First-principles data

crystal; symmetry; system; lab value; theory; result
m-hafnium(IV) oxide; -; +1% strain applied along the [010] axis; "HfO2 (P21/c): a = 5.117, b = 5.175, c = 5.291 Å (on the paper's own axes); unstrained HfO2 (monoclinic, P21/c): density 10.3 g/cm³ (powder)"; DFT (PBE); "unit-cell parameter a 5.143 Å; cell parameter along the b axis 5.260 Å; lattice parameter c 5.323 Å; ρ_calc 9.843 g/cm³; average nearest-neighbor distance ⟨dNN⟩ 2.095 Å; minimum distance from O to its nearest neighbors 2.061 Å"
palladium ditelluride (PdTe2); P-3m1, no. 164; (0001) plane strained biaxially by +2%; "unstrained PdTe2 (Cd(OH)2 (C6) type, P-3m1): density 8.33 g/cm³ (single crystal, pycnometry); unstrained PdTe2 (CdI2 type, P-3m1): a = 4.04 Å"; DFT (PBE); "unit-cell parameter a 4.171 Å; lattice parameter c 5.090 Å; ρ_calc 7.832 g/cm³; average nearest-neighbor distance ⟨dNN⟩ 2.748 Å; minimum distance from Pd to its nearest neighbors 2.748 Å; largest Pd–ligand distance in the first coordination shell 2.748 Å"
BaCaTi2O6; P4mm, no. 99; (001) plane strained biaxially by -3%; -; DFT (PBE); "unit-cell parameter a 3.774 Å; lattice parameter c 9.454 Å; ρ_calc 4.551 g/cm³; average nearest-neighbor distance ⟨dNN⟩ 2.000 Å; minimum distance from Ba to its nearest neighbors 2.695 Å; largest Ba–ligand distance in the first coordination shell 2.806 Å"
YScInN3; P3m1; -; -; DFT (PBE); "unit-cell parameter a 3.356 Å; lattice parameter c 8.042 Å; ρ_calc 6.156 g/cm³; average nearest-neighbor distance ⟨dNN⟩ 2.330 Å"
HfSnO4; Cmmm, no. 65; (001) plane strained biaxially by +0.8%; -; DFT (PBEsol); "unit-cell parameter a 6.828 Å; cell parameter along the b axis 6.879 Å; lattice parameter c 3.178 Å; ρ_calc 8.034 g/cm³; average nearest-neighbor distance ⟨dNN⟩ 2.075 Å; minimum distance from Sn to its nearest neighbors 2.082 Å"
Fe6PtNi; P4/mmm, no. 123; -; -; DFT (PBEsol); "unit-cell parameter a 3.907 Å; lattice parameter c 6.185 Å; ρ_calc 10.36 g/cm³; average nearest-neighbor distance ⟨dNN⟩ 2.468 Å; minimum distance from Ni to its nearest neighbors 2.443 Å; largest Ni–ligand distance in the first coordination shell 2.443 Å"
K5NaSe3; P-62m, no. 189; -; -; DFT (PBE); "unit-cell parameter a 9.012 Å; lattice parameter c 4.822 Å; ρ_calc 2.229 g/cm³; average nearest-neighbor distance ⟨dNN⟩ 3.101 Å"
Ni2Cu3Al3; P4mm, no. 99; under an applied pressure of 5 GPa; -; DFT (PBEsol); "unit-cell parameter a 3.023 Å; lattice parameter c 10.38 Å; ρ_calc 6.806 g/cm³; average nearest-neighbor distance ⟨dNN⟩ 2.440 Å; minimum distance from Al to its nearest neighbors 2.384 Å; largest Al–ligand distance in the first coordination shell 3.023 Å"
MnZnSb2O7; C2, no. 5; -1.6% strain applied along the [010] axis; -; DFT (PBE); "unit-cell parameter a 6.406 Å; cell parameter along the b axis 9.512 Å; lattice parameter c 5.403 Å; ρ_calc 4.824 g/cm³; average nearest-neighbor distance ⟨dNN⟩ 1.958 Å; minimum distance from Sb to its nearest neighbors 1.915 Å"
KAlF4; I-4m2; -; -; DFT (PBE); "unit-cell parameter a 7.315 Å; ρ_calc 2.343 g/cm³; average nearest-neighbor distance ⟨dNN⟩ 1.892 Å; minimum distance from F to its nearest neighbors 1.705 Å; largest F–ligand distance in the first coordination shell 1.705 Å"
cobalt ditelluride (CoTe2); -; freestanding sheet; -; DFT (PBE); "unit-cell parameter a 3.624 Å; average nearest-neighbor distance ⟨dNN⟩ 2.549 Å; thickness d from the bottommost to the topmost atom 2.912 Å; minimum distance from Te to its nearest neighbors 2.549 Å; largest Te–ligand distance in the first coordination shell 2.549 Å"
Mo5B2Si T2 phase; -; -; a = 5.998, c = 11.027 Å (tetragonal), density 8.8 g/cm³ (T2, tetragonal D8); DFT (r2SCAN); "unit-cell parameter a 6.027 Å; lattice parameter c 11.11 Å; ρ_calc 8.715 g/cm³; average nearest-neighbor distance ⟨dNN⟩ 2.293 Å; minimum distance from Si to its nearest neighbors 2.566 Å; largest Si–ligand distance in the first coordination shell 2.777 Å"
Cs2CdPbBr6; Fm-3m, no. 225; -; -; DFT (PBEsol); "unit-cell parameter a 11.34 Å; ρ_calc 4.853 g/cm³; average nearest-neighbor distance ⟨dNN⟩ 3.010 Å; minimum distance from Br to its nearest neighbors 2.736 Å; largest Br–ligand distance in the first coordination shell 2.933 Å"
Ni4AgCuSn2; P4/mmm, no. 123; -; -; DFT (PBEsol); "unit-cell parameter a 4.136 Å; lattice parameter c 6.301 Å; ρ_calc 9.914 g/cm³; average nearest-neighbor distance ⟨dNN⟩ 2.575 Å; minimum distance from Ag to its nearest neighbors 2.653 Å; largest Ag–ligand distance in the first coordination shell 3.151 Å"
Au2P3; C2/m, no. 12; -; a = 5.863, b = 14.439, c = 4.674 Å (X-ray diffraction, on the paper's own axes); DFT (PBEsol); "unit-cell parameter a 5.856 Å; cell parameter along the b axis 14.53 Å; lattice parameter c 4.678 Å; ρ_calc 8.619 g/cm³; average nearest-neighbor distance ⟨dNN⟩ 2.262 Å; β (conventional cell) 109.5 °"
FePtSb; P-62m, no. 189; -; -; DFT (PBE); "unit-cell parameter a 7.655 Å; lattice parameter c 3.028 Å; ρ_calc 12.08 g/cm³; average nearest-neighbor distance ⟨dNN⟩ 2.690 Å; minimum distance from Sb to its nearest neighbors 2.650 Å; largest Sb–ligand distance in the first coordination shell 3.028 Å"